Calculated properties

The (11-20) surface of Cu2GaInO4 in P-3m1 (6.3 Å film) was studied in PBEsol, where its surface energy equals 0.79 J/m2.
A nanosheet of 1T-NbS2 (1 layer) was studied in r2SCAN, where its density of states within about 0.2 eV of the Fermi level equals 0.579 states/eV per atom.
ordered Ba0.25Sr0.25Ca0.5F2 in P2/m, no. 10 was studied in PBE, where its mean electron effective mass equals 0.53 m_e.
Within r2SCAN, NiAs-type PdSb is found to have a density of states within about 0.4 eV of the Fermi level of 0.429 states/eV per atom.
GaAl2P2As in Cm was studied in r2SCAN, where its lattice constant a equals 17.04 Å, its lattice constant b equals 3.917 Å, its lattice constant c equals 7.836 Å, its density equals 3.399 g/cm³, its mean distance to the nearest neighbour equals 2.382 Å and its β of the conventional cell equals 103.3 °.
Within PBE, the point defect Y_Hf in cubic Laves phase HfW2 (1 in 8) (remark: doubtful: it includes the strain energy of another functional's geometry) is found to have a substitution energy of 1.25 eV.
Within r2SCAN+rVV10, the point defect Pb_Mo in ordered W0.5Mo0.5Pt in Pmm2, no. 25 (1 in 8) (remark: doubtful: it includes the strain energy of another functional's geometry) is found to have a substitution energy of 2.40 eV.
Within PBE, Ba2O6SnTi in Fm-3m, no. 225 is found to have a lattice constant a of 8.202 Å, a density of 6.467 g/cm³, a mean distance to the nearest neighbour of 2.191 Å and a mean distance from Ba to its 12 nearest neighbours of 2.900 Å.
Within r2SCAN, a (110) slab of L21 MgNi2Sn (10.8 Å film) is found to have a density of states within about 0.2 eV of the Fermi level of 0.530 states/eV per atom.
Within MACE-MPA-0+D3(BJ) (machine-learned potential), a neutral In vacancy in InAlPAs in P3m1 (36-atom cell, from the pure elements) is found to have a formation energy of 2.04 eV.
A (110) slab of AlN in F-43m, no. 216 (4.7 Å film) was studied in PBE, where its surface energy equals 2.31 J/m2.
Within PBEsol, the (110) surface of Cd2ZnTe3 in Cmc21 (4.4 Å film) is found to have an electron affinity of 3.24 eV.
Within LDA, 3R-CNb2S2 is found to have a density of states within about 0.4 eV of the Fermi level of 0.292 states/eV per atom.
Within PET-OMat-S (machine-learned potential), NbO5V in P2/m, no. 10 is found to have a volume of 16.8 Å³/atom.
PtTe in R-3m, no. 166 was studied in PBEsol, where its lattice constant a equals 3.963 Å and its lattice constant c equals 19.83 Å. As measured, it has a = 3.953, c = 19.794 Å (single crystal, 200 K, single-crystal X-ray diffraction).
The neutral point defect Cu_i in C3Ge5 in P-43m, no. 215 (32-atom cell) was studied in WC, where its calculated gap between filled and empty levels equals 0.000 eV.
Within PBE0@PBE, a nanosheet of As2Te3 in C2/m, no. 12 (2 layers) is found to have a calculated smallest direct gap of 1.438 eV. When bulk As2Te3 (monoclinic, C2/m) is measured, the band gap is 1.0 eV (0 K).
Within LDA, a sheet of WTe2 is found to have an ionization energy of 4.79 eV.
The (010) surface of diaspore (HAlO2) in Pnma (5.7 Å film) was studied in PBE0@PBE, where its calculated smallest direct gap equals 6.968 eV.
ordered W0.5Mo0.5S0.5Te1.5 in Pmc2_1, no. 26 was studied in SevenNet-l3i5 (machine-learned potential) (remark: doubtful: it includes the strain energy of another functional's geometry), where its formation energy equals -0.31 eV/atom.
Within PBEsol, Sc2InGaO6 in R3 is found to have a lattice constant a of 5.272 Å and a lattice constant c of 14.18 Å.
A (100) slab of AsCeS in P4/nmm, no. 129 (5.9 Å film) was studied in PBE, where its mean distance to the nearest neighbour equals 2.749 Å, its distance between the film's outermost nuclei equals 3.862 Å and its shortest distance between two atoms equals 2.714 Å.
Within PBE, a (100) slab of rutile-type IrO2 (6.7 Å film) is found to have a work function of 6.22 eV.
Within r2SCAN+D3(BJ)-ATM, the neutral point defect Nb_La in Ba2LaNbO6 in C2/m, no. 12 (40-atom cell) (remark: doubtful: the moment doesn't fit the electron count, so bands are partly filled on this k-mesh) is found to have a net spin moment of the cell of 0.889 μB and a largest spin moment on one atom of 0.371 μB.
AgAlCu in Imm2, no. 44 was studied in PET-MAD-S 1.6 (machine-learned potential) (remark: doubtful), where its bulk modulus equals 108 GPa.
Within PBE, a neutral B vacancy (site 1 of 3) in AlB5N6 in R3 (48-atom cell, from the pure elements) (remark: doubtful: it includes the strain energy of another functional's geometry) is found to have a formation energy of 7.80 eV.
Within PBEsol, the (010) surface of PtNiGe2 in Pmc21 (6.1 Å film) is found to have a surface energy of 2.02 J/m2.
Within r2SCAN, HfZrCu2Si4 in P4mm (remark: doubtful) is found to have a density of states within about 0.4 eV of the Fermi level of 0.333 states/eV per atom.
A (11-20) slab of Ca2N in R-3m, no. 166 (3.6 Å film) was studied in r2SCAN, where its density of states within about 0.2 eV of the Fermi level equals 0.348 states/eV per atom.
AgBi2NaO6 in R3, no. 146 was studied in WC, where its calculated band gap equals 0.00 eV.
A (11-20) slab of ordered Mg0.5Zn0.5O in P3m1, no. 156 (8.2 Å film) was studied in SevenNet-0+D3(BJ) (machine-learned potential), where its surface energy equals 1.45 J/m2.
ordered CdTe0.5S0.5 in Cm, no. 8 was studied in MACE-MPA-0 (machine-learned potential), where its volume equals 31.0 Å³/atom.